Simulation summary

| Formula | Space group | Case | Method | Remark | Result | lab value |
|---|---|---|---|---|---|---|
| Li₃Fe | Pm3̄m | - | PET-OMat-S (machine-learned potential) | - | formation energy 0.39 eV per atom | - |
| AgSbCl₄ | P3m1 | - | LDA | - | effective mass of electrons 2.12 m_e | - |
| InSbSe₃ | - | 2D sheet, on the lattice of BiSbSe3 | GGA-PBEsol | - | average distance from each atom to its closest neighbor 2.766 angstrom; vertical distance between the top and bottom atoms 6.396 angstrom; average distance from the In site to its 6 nearest neighbors 2.803 angstrom | - |
| NaNS₂ | Imm2 | - | HSE06@PBE | - | computed minimum direct band gap 1.815 eV | - |
| PbSi₄C₅ | R3m | - | r²SCAN | - | formation energy 0.17 eV per atom | - |
| GeSi5N8 | I-4 | - | LDA | without LO-TO splitting | ω_max(Γ) 951 cm-1 | - |
| Ru₃TaTi₂ | P4/mmm | - | GGA-PBEsol | doubtful: it includes the strain energy of another functional's geometry | formation energy -0.62 eV per atom | - |
| RbAu3Se2 | P-3m1 | +2.4% biaxial strain in the (0001) plane | GLLB-SC | - | reciprocal of the direction-averaged inverse hole effective mass 0.568 m_e | - |
| Mg₆S₅Se | P3m1 | -2% biaxial strain in the (10-10) plane | GGA-PBEsol | - | reciprocal of the direction-averaged inverse hole effective mass 0.697 m_e; energy difference ΔE with respect to the unstrained lattice 4.419 meV atom⁻¹; average in-plane stress (σxx + σyy)/2 (tensile > 0) -1.515 GPa | - |
| InNiCo₂ | I4/mmm | - | PW91 | - | computed bandgap 0.00 eV | - |
| AlGaTlSb₃ | Imm2 | - | GGA-PBEsol | - | formation energy 0.00 eV per atom | - |
| h-BN | P6₃/mmc | -1.5% uniaxial strain along [1-100] | LDA | - | computed minimum direct band gap 3.480 eV | BN (hexagonal (layered), P63/mmc): smallest direct gap = 6.42 eV (film, 300 K, photocurrent excitation spectroscopy) |
| TiSiO₄ | Cmmm | -1.5% biaxial strain in the (001) plane | GGA-PBEsol | - | volume per atom 8.9 A^3/atom | - |
| cristobalite-like GeSe₂ | I4̄2d | -1.6% uniaxial strain along [100] | PET-OMat-S (machine-learned potential) | - | volume per atom 29.6 A^3/atom | - |
| Cd2HgS2Se | P3m1 | - | TPSS | - | volume per atom 27.6 A^3/atom | - |
| double perovskite WCuSr₂O₆ | - | - | GGA-PBE | - | a 5.446 angstrom; c 8.668 angstrom; density ρ 6.700 g/cc; average distance from each atom to its closest neighbor 2.087 angstrom; shortest Cu nearest-neighbour distance 1.994 angstrom; maximum first-shell Cu–neighbour separation r_max 1.994 angstrom | a = 5.417, c = 8.398 Å (diffraction) |
| Ir₂PdPtSi₄ | Pm | - | GGA-PBE | - | electronic DOS g(EF) 0.143 states/eV per atom | - |
| AuLi₃O₂ | R3̄c | - | MACE-MPA-0+D3(BJ) (machine-learned potential) | without LO-TO splitting | ω_max(Γ) 655 cm-1 | - |
| PbCs₂O₃ | Cmc2₁ | -1% uniaxial strain along [001] | GGA-PBE | - | volume per atom 23.5 A^3/atom | - |
| B82 InNi₂ | - | at 10 GPa | GGA-PBEsol | doubtful: the average over energy may be far from the value at the Fermi level itself, and can even change the other way | DOS near EF (about ±0.2 eV) 0.631 states/eV per atom | - |
| alpha-Ga₂O₃ | - | +2.4% uniaxial strain along [11-20], other dimensions held | PBE+D3(BJ) | - | computed bandgap 2.47 eV | unstrained Ga2O3 (α, corundum, R-3c): band gap = 5.1 eV |
| FePt2Cu | P4/mmm | - | GGA-PBEsol | not the ground state | volume per atom 13.4 A^3/atom | - |
| MgO | Fm3̄m | +1.6% biaxial strain in the (001) plane | GLLB-SC | - | effective mass of electrons 0.41 m_e | - |
| NiPd₂RuSi₄ | Pm | +1.2% uniaxial strain along [100] | LDA (VWN) | - | DOS near EF (about ±0.2 eV) 0.246 states/eV per atom | - |
| Ge2SiN4 | Imma | -1% biaxial strain in the (001) plane | HSE06@PBE | - | computed minimum direct band gap 3.517 eV | - |
| CuPt-ordered AlGaAs₂ | R3m | at 2 GPa | GGA-PBEsol | - | minimum optical phonon frequency ω_min at the Γ point (imaginary modes negative) 59.93 cm-1 | - |
| ZrFeO₃ | R3̄ | - | GGA-PBEsol | not the ground state | formation energy -2.35 eV per atom | - |
| In6Se5S | Cm | - | MACE-MPA-0+D3(BJ) (machine-learned potential) | - | volume per atom 29.6 A^3/atom | - |
| AlIn₂N₃ | P3m1 | -1% biaxial strain in the (0001) plane | GGA-PBE | - | energy difference ΔE with respect to the unstrained lattice 2.746 meV atom⁻¹; average in-plane stress (σxx + σyy)/2 (tensile > 0) -2.820 GPa | - |
| PbSn₃Cd₄ | I4̄2m | on the lattice of In4Sn3Pb | r2SCAN+SOC | - | DOS near EF (about ±0.2 eV) 0.567 states/eV per atom | - |
| Al₆NbTi | C2/m | +2% biaxial strain in the (100) plane | WC | - | computed bandgap 0.00 eV | - |
| Sn₂La₃Ca₃ | Pmmm | - | SCAN | - | DOS near EF (about ±0.2 eV) 0.890 states/eV per atom | - |